Simulation summary

Task: estimate the r2SCAN+SOC result for NiAs-type SnCu ([0001] axis strained uniaxially by -1.5%).
Answer: volume 18.4 Å³ per atom
Experiment gives unstrained SnCu (P63/mmc) a volume of 19.33 Å³/atom (diffraction).

Q: What does PET-OMAD-S+D3(BJ) (machine-learned potential) give for rhombohedral ZnGeN2 [R3m] ([0001] axis strained uniaxially by -1%)?
A: The volume is 11.2 Å³ per atom.
When unstrained ZnGeN2 (Pna21) is measured, the volume is 11.40 Å³/atom (diffraction).

Task: estimate the PET-OMAD-S (machine-learned potential) result for orthorhombic Ni3Au2Cd3 [Pmmm] (biaxial ε_∥ = +0.8%, (001) plane).
Answer: volume 15.2 Å³ per atom

Task: estimate the rev-vdW-DF2 result for trigonal SnPd4Te5Se5 [P3m1].
Answer: volume 23.3 Å³ per atom